We ran GGA-PBEsol on Zn4Al (No. 164) and found that its volume is 14.5 Å³/atom.
We ran r2SCAN+D4 on alpha-GeSe (Pnma) and found that its volume is 24.1 Å³/atom. In experiments on it, the volume is 22.57 Å³/atom (diffraction).
We ran r²SCAN on ZrSiSe (P4/nmm) and found that its volume is 18.8 Å³/atom. As measured, it has a volume of 18.30 Å³/atom (diffraction).
When Sr2BiInO6 (No. 148) is calculated with r²SCAN, the volume is 14.2 Å³/atom.
When La2Os2Br (P-6m2) is calculated with r²SCAN, the volume is 27.7 Å³/atom.
When PbGeO3 (No. 148) is calculated with r2SCAN+rVV10, the volume is 15.0 Å³/atom. In the lab, PbGeO3 (P2/c) shows a volume of 15.95 Å³/atom (diffraction).
When ThTeS (Pnma) is calculated with r2SCAN+rVV10, the volume is 26.3 Å³/atom.
We ran vdW-DF3-opt2 on Ba2AuI2 (No. 166) and found that its volume is 44.3 Å³/atom.
We ran r²SCAN on Ti3ZnC (Pm-3m) and found that its volume is 14.3 Å³/atom.
We ran r2SCAN+rVV10 on LaAuSb (P63/mmc) and found that its volume is 26.6 Å³/atom. As measured, LaAuSb (P63/mmc) has a volume of 26.13 Å³/atom (295 K, diffraction).
When HfZrSb (No. 139) is calculated with r²SCAN, the volume is 22.3 Å³/atom.
We ran r²SCAN on Y2Ni2I (No. 194) and found that its volume is 23.2 Å³/atom.
When RbLaPt4 (No. 166) is calculated with r²SCAN, the volume is 20.5 Å³/atom.
When L12 TiPd3 (No. 221) is calculated with r²SCAN, the volume is 14.8 Å³/atom. Experimentally, TiPd3 (Pm-3m) has a volume of 13.94 Å³/atom (diffraction).
We ran r²SCAN on Rb2PtH6 (No. 164) and found that its volume is 16.0 Å³/atom.
When YCuSe2 (No. 156) is calculated with r²SCAN, the volume is 23.1 Å³/atom.
When PbSn2O6 (No. 136) is calculated with r2SCAN+rVV10, the volume is 12.6 Å³/atom.
We ran r²SCAN on TlI (Fm-3m) and found that its volume is 43.8 Å³/atom. Measurements on TlI (Pm-3m) find a volume of 36.99 Å³/atom (diffraction).
We ran r²SCAN on LaNiSi (No. 129) and found that its volume is 20.2 Å³/atom.
We ran r²SCAN on ordered Zr0.5Ti0.5Sb (No. 4) and found that its volume is 21.3 Å³/atom.
We ran r²SCAN on YAgTe2 (No. 156) and found that its volume is 31.9 Å³/atom.
When PrPt6B2 (No. 166) is calculated with r²SCAN, the volume is 15.6 Å³/atom.
We ran r2SCAN+rVV10 on ordered SrMg0.5Zn0.5F4 (No. 8) and found that its volume is 13.3 Å³/atom.
We ran r²SCAN on KHo(CO3)2 (C2/c) and found that its volume is 12.8 Å³/atom.